intermetallic Ca<sub>2</sub>Mg<sub>3</sub>Cu (R-3m) by r2SCAN+D4 → E<sub>f</sub> -0.03 eV per atom
La<sub>2</sub>PdZnAs<sub>2</sub>O<sub>2</sub> (P-4m2), (110) biaxial strain, ε = +0.8% by MACE-MPA-0 (machine-learned potential) → lowest zone-center optical phonon frequency (negative if imaginary) 52.11 cm^-1
Zr<sub>2</sub>N<sub>2</sub>Te (P6<sub>3</sub>/mmc), under 15 GPa by SevenNet-0 (machine-learned potential) → atomic volume 15.5 Å³/atom
WC-type RuB, (11-20) biaxial strain, ε = +3.6% by WC → electronic DOS in a window of about ±0.2 eV centered on the Fermi energy 0.298 states/eV per atom, average Fermi velocity 6.144 10⁵ m/s
barium silver zinc arsenide (BaAgZnAs<sub>2</sub>) (I-4m2) by SevenNet-l3i5 (machine-learned potential) (remark: without LO-TO splitting) → highest phonon wavenumber at q = 0 (without LO–TO splitting) 173 cm^-1
KBrF6 (R-3) by DFT (PBEsol) (remark: without LO-TO splitting) → highest phonon wavenumber at q = 0 (without LO–TO splitting) 556 cm^-1; vs experiment: highest zone-centre phonon = 566 cm⁻¹ (powder, Raman spectroscopy at room temperature)
copper aluminum tin sulfide (CuAlSnS<sub>4</sub>) (I-4), fixed CuAlSnSe<sub>4</sub> cell by HSE06 hybrid DFT (remark: without LO-TO splitting) → highest phonon wavenumber at q = 0 (without LO–TO splitting) 383 cm^-1
Cd<sub>4</sub>SSe<sub>3</sub> (R3m), (0001) biaxial strain, ε = -2% by HSE06 hybrid DFT → calculated band gap 1.49 eV
Ba3Mg3Pd3Zn2Cd (Cm) by HSE12s → atomic volume 27.8 Å³/atom
cesium lead fluoride (Cs<sub>2</sub>PbF<sub>6</sub>) (P-3m1), under 1.5 GPa by r2SCAN+rVV10 → calculated lowest direct bandgap 4.566 eV
intermetallic NbAg (P4/nmm) by DFT (PBEsol) (remark: doubtful) → average Fermi velocity 5.239 10⁵ m/s
MoSi<sub>2</sub>C<sub>3</sub> (P6<sub>3</sub>mc) by r2SCAN meta-GGA → electronic DOS in a window of about ±0.4 eV centered on the Fermi energy 0.287 states/eV per atom
Na<sub>2</sub>TlPS<sub>4</sub> (I-42m) by DFT-LDA (remark: doubtful: it includes the strain energy of another functional's geometry) → E<sub>f</sub> -0.76 eV per atom
Sr4As2N (I4/mmm) by r2SCAN+SOC → atomic volume 28.2 Å³/atom
intermetallic Ru<sub>2</sub>Al<sub>7</sub> (P-31m) by DFT (PBEsol) → lowest zone-center optical phonon frequency (negative if imaginary) 142.6 cm^-1, c-axis electron-phonon resistivity at 300 K 19.43 μΩ cm, average distance an electron travels between collisions at 300 K 5.925 nm
zirconium titanium vanadium carbide (Zr<sub>3</sub>TiV<sub>2</sub>C<sub>6</sub>) (P3m1), fixed Ta<sub>3</sub>TiV<sub>2</sub>C<sub>6</sub> cell by r2SCAN+SOC → calculated band gap 0.00 eV
vanadium ruthenium oxide (VRu<sub>3</sub>O<sub>8</sub>) (Immm) by DFT (PBEsol) → E<sub>f</sub> -1.43 eV per atom
K<sub>2</sub>NaI<sub>2</sub>Br (Immm) by HSE06+BSE → ground-state direct-exciton binding energy 0.811 eV, lowest bright exciton energy 4.171 eV, BSE refractive index at 589 nm 1.918
Zr3PtCu2Al3 (P-62m) by MACE-MPA-0 (machine-learned potential) (remark: without LO-TO splitting) → highest phonon wavenumber at q = 0 (without LO–TO splitting) 298 cm^-1
AlPS2Se2 (P1) by r2SCAN meta-GGA → cell parameter a 5.769 angstrom, cell length b 5.779 angstrom, lattice constant c 5.953 angstrom, calculated density 3.118 g cm⁻³, mean nearest-neighbor separation 2.148 angstrom, avg. distance from Se to its 2 NNs 2.311 angstrom
W<sub>3</sub>Se<sub>2</sub>Te<sub>4</sub> (P-6m2), -2.4% [0001] uniaxial strain by HSE06 hybrid DFT → calculated band gap 0.60 eV
Al<sub>3</sub>PAsSb (C222) by DFT (PBEsol) (remark: without LO-TO splitting) → highest phonon wavenumber at q = 0 (without LO–TO splitting) 402 cm^-1
GaAl<sub>3</sub>As<sub>3</sub>Bi (R3m) by DFT (PBEsol) → bulk modulus K 62 GPa
calcium copper zinc boride (CaCu<sub>2</sub>Zn<sub>2</sub>B) (P4/mmm) by DFT (PBEsol) (remark: doubtful: two programs disagree under PBEsol; without LO-TO splitting) → highest phonon wavenumber at q = 0 (without LO–TO splitting) 580 cm^-1
GaAlAs<sub>2</sub>Sb<sub>4</sub> (Cm) by SevenNet-0 (machine-learned potential) → atomic volume 25.3 Å³/atom
HgMgC<sub>4</sub>N<sub>4</sub>S<sub>4</sub> (I-4) by r2SCAN meta-GGA → atomic volume 20.4 Å³/atom
scandium bromide (ScBr<sub>3</sub>) (Pm-3m) by DFT-LDA (remark: without LO-TO splitting) → highest phonon wavenumber at q = 0 (without LO–TO splitting) 195 cm^-1
intermetallic MoCo (P4/mmm), fixed MoIr cell by r2SCAN+rVV10 → electronic DOS in a window of about ±0.2 eV centered on the Fermi energy 1.028 states/eV per atom, average Fermi velocity 4.494 10⁵ m/s, electron spin polarization in an energy window around E<sub>F</sub> -2.61 %, maximum atom-resolved spin moment 1.772 μ_B
intermetallic AlRh (I4<sub>1</sub>/amd) by DFT (PBEsol) → E<sub>f</sub> -0.73 eV per atom; vs experiment: AlRh (Pm-3m): formation enthalpy = -212.7 kJ/mol (powder, direct synthesis calorimetry)
CdHgZn2S4 (Cm) by DFT (PBEsol) → calculated lowest direct bandgap 0.913 eV
palladium nickel silicide (PdNiSi) (P4/nmm) by PET-OMat-S (machine-learned potential) → atomic volume 12.8 Å³/atom
strontium calcium gold antimonide (SrCaAuSb) (F-43m), fixed SrCaAuBi cell by HSE06 hybrid DFT → mean nearest-neighbor separation 3.380 angstrom, average of the 8 shortest interatomic distances from the Sb site 3.380 angstrom